Within DFT-PBEsol, GdYGe2 (Amm2, No. 38) is found to have a net magnetic moment μ of 1.79 μ_B/atom.
Within PBE+U, Pb3Fe2CrO8 (P21, No. 4) is found to have a net magnetic moment μ of 0.86 μ_B/atom.
Cr9Cu3O16 (C2, No. 5) was studied in DFT-r2SCAN, where its net magnetic moment μ equals 0.95 μ_B/atom.
Ru2Co3Zn5 (P-6m2, No. 187) was studied in DFT-PBE, where its net magnetic moment μ equals 0.32 μ_B/atom.
Within DFT-PBE, Fe2Co2PtNi7 (Pmm2, No. 25) (+3% biaxial strain in the (001) plane) is found to have a net magnetic moment μ of 1.13 μ_B/atom.
PtFe3 (R-3m, No. 166) was studied in WC, where its net magnetic moment μ equals 2.06 μ_B/atom. Experiment gives PtFe3 (Cu3Au type, Pm-3m) a saturation moment per atom of 2.24 μB (0 K, ordered state).
Within DFT-r2SCAN, Mn4Pb2O9F2 (C2/m) is found to have a net magnetic moment μ of 0.71 μ_B/atom.
Within PW91, Co2MoAl (Fm-3m) is found to have a net magnetic moment μ of 0.70 μ_B/atom.
Within DFT-r2SCAN, Mn3CuV4O12 (R-3, No. 148) is found to have a net magnetic moment μ of 0.90 μ_B/atom.
Within WC, MnCoPd2 (Pmmm) (+1% uniaxial strain along [001]) is found to have a net magnetic moment μ of 1.59 μ_B/atom.
Within DFT-r2SCAN, EuSnNP (P3m1, No. 156) is found to have a net magnetic moment μ of 1.62 μ_B/atom.
Within DFT (LDA), FePtNi (P3m1, No. 156) is found to have a net magnetic moment μ of 1.23 μ_B/atom.
Cu2CoSn (Fm-3m, No. 225) was studied in optB86b-vdW, where its net magnetic moment μ equals 0.21 μ_B/atom.
LiSrTiH6 (F-43m, No. 216) (-3% uniaxial strain along [111], other dimensions held) was studied in AM05, where its net magnetic moment μ equals 0.11 μ_B/atom.
Within RPBE, Mn4GeS8 (F-43m, No. 216) is found to have a net magnetic moment μ of 0.30 μ_B/atom.
Co2Cu (I4/mcm) was studied in DFT (LDA), where its net magnetic moment μ equals 1.08 μ_B/atom.
Within LAK, CuGe2HfO5 (P3m1, No. 156) is found to have a net magnetic moment μ of 0.01 μ_B/atom.
Within DFT-PBEsol, CoPtCu (P3m1, No. 156) (-1.6% biaxial strain in the (0001) plane) is found to have a net magnetic moment μ of 0.62 μ_B/atom.
Within AM05, Ti3Mn3InSb (Amm2, No. 38) (+2.4% biaxial strain in the (001) plane, other dimensions held) (remark: doubtful) is found to have a net magnetic moment μ of 0.61 μ_B/atom.
TiRu2NbO8 (Cmmm, No. 65) was studied in HSEsol, where its net magnetic moment μ equals 0.25 μ_B/atom.
Within PBE+U, Gd2PtIn8 (P4/mmm, No. 123) is found to have a net magnetic moment μ of 1.32 μ_B/atom.
Mn2FeGe (Ama2) was studied in DFT-PBE, where its net magnetic moment μ equals 1.24 μ_B/atom.
Within PBE+U, Gd2Rh5B4 (Fmmm, No. 69) is found to have a net magnetic moment μ of 1.33 μ_B/atom.
Pd2MnNiO4 (P2/m) was studied in optB88-vdW, where its net magnetic moment μ equals 0.52 μ_B/atom.
Within PBE+U, Sr2RhVO6 (Fm-3m) is found to have a net magnetic moment μ of 0.00 μ_B/atom.
Mn2CuAl (Pmmm) was studied in DFT (LDA), where its net magnetic moment μ equals 1.10 μ_B/atom.
VNbN2 (P4/mmm, No. 123) was studied in DFT-HSE06, where its net magnetic moment μ equals 0.59 μ_B/atom.
Pd3Co3GeSi2 (P-6, No. 174) (spins ferromagnetic) was studied in DFT-PBEsol, where its net magnetic moment μ equals 0.23 μ_B/atom.
MnB2 (P6/mmm, No. 191) (+3% biaxial strain in the (0001) plane) was studied in DFT-PBE, where its net magnetic moment μ equals 0.00 μ_B/atom. In the lab, unstrained MnB2 (AlB2 type, P6/mmm) shows a saturation moment per atom of 0.0633 μB.
Within DFT (LDA), NiPt (P-6m2, No. 187) is found to have a net magnetic moment μ of 0.53 μ_B/atom. When Ni0.5Pt0.5 (alloy, Fm-3m) is measured, the saturation moment per atom is 0.22 μB (average moment per atom).
Within DFT-r2SCAN, Co3Pt (Pm-3m) is found to have a net magnetic moment μ of 1.57 μ_B/atom.
Within DFT-PBEsol, Fe6Co6PtNi (P4mm) (at 8 GPa) is found to have a net magnetic moment μ of 1.97 μ_B/atom.